First-principles data

PBEsol gives rhombohedral LiYTe2 (lithium yttrium telluride) [R-3m] (remark: without LO-TO splitting) a highest Γ-point phonon frequency of 224 cm^-1.
SevenNet-0 (machine-learned potential) gives trigonal NbVCN [P3m1] (remark: without LO-TO splitting) a highest Γ-point phonon frequency of 593 cm^-1.
PBEsol predicts that layered LiCoO2 [R-3m] (-2% biaxial strain in the (10-10) plane) (remark: without LO-TO splitting) has a highest Γ-point phonon frequency of 602 cm^-1. In the lab, unstrained LiCoO2 (R-3m) shows a highest zone-centre phonon of 594 cm⁻¹ (powder, Raman mapping).
PBEsol gives hexagonal lanthanum sesquioxide [P-3m1] (remark: without LO-TO splitting) a highest Γ-point phonon frequency of 439 cm^-1. As measured, it has a highest zone-centre phonon of 408 cm⁻¹ (single crystal, Raman spectroscopy).
PBE gives NiSi2 [Fm-3m] (at 2 GPa) (remark: without LO-TO splitting) a highest Γ-point phonon frequency of 325 cm^-1.
PET-OMat-S (machine-learned potential) predicts that gray tin (elemental tin) (remark: without LO-TO splitting) has a highest Γ-point phonon frequency of 178 cm^-1. When Sn (alpha-Sn, diamond structure, Fd-3m) is measured, the highest zone-centre phonon is 197 cm⁻¹ (film, Raman spectroscopy).
PET-OMAD-S (machine-learned potential) predicts that Heusler HfPd2Al [Fm-3m] (at 4 GPa) (remark: without LO-TO splitting) has a highest Γ-point phonon frequency of 252 cm^-1.
PBEsol gives pyrite-type ruthenium(IV) sulfide [Pa-3] (remark: without LO-TO splitting) a highest Γ-point phonon frequency of 438 cm^-1.